Computed values

Experimentally, LiO (P63/mmc) at ambient pressure has an optical gap of 3.0 eV (powder, 295 K, UV/Vis diffuse reflectance). Within PBEsol+D3(BJ), LiO (space group P-6m2) (at 4 GPa) is found to have a computed smallest direct gap of 2.118 eV.

As measured, unstrained BeSe (zincblende, F-43m) has a smallest direct gap of 5.5 eV (direct gap at zone centre). Within PBEsol, B3 beryllium selenide (+1% biaxial strain in the (001) plane) is found to have a computed smallest direct gap of 4.115 eV.